Calculated properties

Q: What does WC give for zinc blende AsGa (space group F-43m, #216)?
A: The energy of formation is -0.3 eV per atom.
Measurements on it find a formation enthalpy of -71 kJ/mol (298 K, thermochemical tables).

Q: What does DFT (LDA) give for the (110) surface of NiSi (space group Pmmn) (11.0 Å film)?
A: The surface energy is 1.2 J/m².

Q: What does vdW-DF-C09 give for GePt2Si (space group Pmma, #51) (remark: doubtful: it includes the strain energy of another functional's geometry)?
A: The energy of formation is -0.5 eV per atom.

Q: What does rVV10 give for Sb on the Pb site (Sb(Pb)) in β-OPb (1 in 16)?
A: The lattice constant a is 5.873 Å, the lattice constant b is 5.535 Å, the lattice constant c is 4.851 Å, the mean distance from the doped site to its 4 nearest neighbours is 2.165 Å and the change in volume per atom is -1.462 %.

Q: What does DFT-PBE give for a (010) slab of AlCu2InO4 (space group C2/m, #12) (6.2 Å film)?
A: The ionization potential is 4.8 eV.

Q: What does DFT-PBE give for a (10-10) slab of C2NbTi (space group R-3m, #166) (3.6 Å film)?
A: The surface energy is 2.8 J/m².

Task: estimate the DFT-PBEsol result for substitutional B (B(Al)) (site 1 of 2) in dhcp Al (space group P63/mmc, #194) (under +2% of biaxial strain in the (0001) plane, 1 in 36).
Answer: density of states within about 0.4 eV of the Fermi level 0.411 states/eV per atom

Task: estimate the DFT-PBEsol result for AsGa3Sb2 (space group P3m1, #156).
Answer: energy of formation -0.2 eV per atom

Task: estimate the DFT-PBE result for Ga2Te5 (space group I4/m, #87).
Answer: calculated band gap 0.9 eV
In experiments on Ga2Te5 (I4/m), the smallest direct gap is 1.36 eV (film, optical absorption corrected for scattering).

Q: What does PBE+SOC give for a free-standing 2D crystal of GeHSn (with F for the outermost H)?
A: The ionization potential is 6.7 eV.

Task: estimate the AM05 result for the (11-20) surface of InAl2N2P (space group P3m1) (5.2 Å film).
Answer: electron affinity 4.3 eV

Task: estimate the DFT-PBEsol result for a (10-10) slab of wurtzite BrLi (7.2 Å film).
Answer: calculated smallest direct gap 4.986 eV
As measured, bulk BrLi (NaCl structure, Fm-3m) has a band gap of 7.6 eV.

Q: What does DFT-PBEsol give for LiY3S3Se2 (space group P-62m)?
A: The mean electron mass is 0.55 electron masses.

Q: What does DFT-PBEsol give for a (001) slab of CHfN2Nb2 (space group Immm, #71) (14.1 Å film)?
A: The work function is 3.4 eV.

Q: What does SevenNet-l3i5+D3(BJ) (machine-learned potential) give for substitutional As (As(Ge)) in hexagonal-diamond Ge (1 in 36)?
A: The substitution energy is 0.2 eV.

Q: What does DFT-PBE give for the (010) surface of AlGaPAs (space group Pmc21) (13.6 Å film) (remark: doubtful: it includes the strain energy of another functional's geometry)?
A: The surface energy is 0.5 J/m².

Task: estimate the DFT-PBE result for a (010) slab of B4Nb2ScV (space group Amm2, #38) (5.0 Å film).
Answer: surface energy 3.2 J/m²

Task: estimate the MACE-MPA-0 (machine-learned potential) result for a (010) slab of In2Ni3Sb2 (space group Cm, #8) (8.1 Å film).
Answer: surface energy 0.9 J/m²

Task: estimate the DFT (LDA) result for a free-standing 2D crystal of MoSe4W (space group C2/m, #12) (3 layers).
Answer: electron affinity 4.3 eV

Task: estimate the MACE-MPA-0 (machine-learned potential) result for orthorhombic perovskite GaLaO3.
Answer: volume 12 Å³ per atom
When GaLaO3 (Pnma) is measured, the volume is 11.78 Å³/atom (diffraction).

Q: What does DFT-PBEsol give for a free-standing 2D crystal of Bi2InSbTe6?
A: The lattice constant a is 4.277 Å, the lattice constant b is 7.379 Å and the height between the outermost atoms is 7.384 Å.

Q: What does PBE+D3(BJ) give for a free-standing 2D crystal of NbS4Sb (space group P2/m, #10) (3 layers)?
A: The work function is 5.6 eV.

Task: estimate the PBE+D3(BJ) result for S on the I site (S(I)) in ILuO (space group P4/nmm, #129) (1 in 8) (remark: doubtful).
Answer: net spin moment of the cell 0.966 μB and largest spin moment on one atom 0.402 μB

Q: What does DFT (LDA) give for a (100) slab of AgAs2CuS2 (space group Pmn21, #31) (3.9 Å film) (remark: doubtful: it includes the strain energy of another functional's geometry)?
A: The surface energy is 0.6 J/m².